Calculated properties

According to DFT-LDA, Co1 Ru1 Ta1 Zn1 (space group F4̄3m) has a density of states within about 0.2 eV of the Fermi level of 0.164 states/eV per atom and a mean Fermi velocity of 3.797 10⁵ m/s.

At the HSE level, CsAcF4 (space group P4/mmm) (+1% uniaxial strain along [001]) shows a calculated band gap of 7.98 eV.

According to r²SCAN, In4Te3S (space group Pm) (remark: doubtful: it relaxed to a cell whose proportions differ from the given one's by over 8%) has a hole mass (harmonic mean over directions) of 0.793 m_e, a shear modulus (Hill average) of 15.14 GPa, a Young's modulus (Hill average) of 36.64 GPa, a highest zone-centre vibration of the computed cell of 283.7 cm⁻¹, an energy of mixing from InS and InTe in the Pnnm structure of 24.39 meV/atom and a Poisson's ratio (Hill average) of 0.210.

In experiments on unstrained KTaO3 (Pm-3m), the smallest direct gap is 4.15 eV (295 K, spectroscopic ellipsometry). At the GW (G0W0 from PBE) level, cubic KTaO₃ (-1.2% strain applied along the [001] axis) shows a calculated smallest direct gap of 4.117 eV.